DFT results

GeP (space group P-3m1), on the lattice of SiP by LAK -> calculated direct band gap 2.251 eV; vs measured: unstrained GeP (C2/m): band gap = 0.9 eV
Ag<sub>2</sub>InS<sub>4</sub>Sc (space group I-4), +1.2% shear strain between [001] and [100] by vdW-DF-C09 -> strain energy 0.114 meV/atom, shear stress component 0.126 GPa